Q: What does PBEsol give for ScAl2N3 (Cmc21)?
A: The calculated minimum vertical band gap is 2.838 eV.

Task: estimate the r2SCAN result for trigonal La$_2$YScO$_6$ (P3m1, #156).
Answer: calculated minimum vertical band gap 4.106 eV

When unstrained Ta2O5 (Amm2) is measured, the band gap is 4.0 eV (powder, diffuse reflectance).
Task: estimate the PBE result for orthorhombic Ta$_2$O$_5$ (Cmmm, #65) (+3% isotropic strain within the (001) plane).
Answer: calculated minimum vertical band gap 2.770 eV

Q: What does PBE0@PBE give for monoclinic MgCd$_2$BeTe$_4$ (Cm, #8)?
A: The calculated minimum vertical band gap is 2.729 eV.

Q: What does AM05 give for rhombohedral RbSbF$_6$ (R$\bar{3}$, #148) (-2.4% isotropic strain within the (10$\bar{1}$0) plane)?
A: The calculated minimum vertical band gap is 4.451 eV.

Q: What does PBEsol give for orthorhombic barium strontium hafnium oxide (BaSrHf2O6) (No. 65) (-0.75% strain applied along the [100] axis)?
A: The calculated minimum vertical band gap is 3.846 eV.

Task: estimate the PBEsol+SOC result for hexagonal Mg$_2$PH (P$\bar{6}$m2, #187) (pressure: 6 GPa).
Answer: calculated minimum vertical band gap 2.967 eV

Q: What does HSE06@PBE give for a 2D slab of AsP?
A: The calculated minimum vertical band gap is 1.346 eV.

Q: What does PBEsol give for rhombohedral InAlO$_3$ (R32, #155) (+0.8% isotropic strain within the (11$\bar{2}$0) plane)?
A: The calculated minimum vertical band gap is 2.700 eV.

Task: estimate the B3LYP result for rhombohedral Zn$_2$SnGeO$_6$ (R3, #146).
Answer: calculated minimum vertical band gap 3.248 eV

Q: What does GLLB-SC give for monoclinic Ti$_2$SnO$_6$ (C2, #5) (+2% equibiaxial strain in (001), other strain components zero)?
A: The calculated minimum vertical band gap is 6.272 eV.

Q: What does r2SCAN give for the yttrium lutetium aluminum oxide YLuAl2O6 (I-42m)?
A: The calculated minimum vertical band gap is 4.366 eV.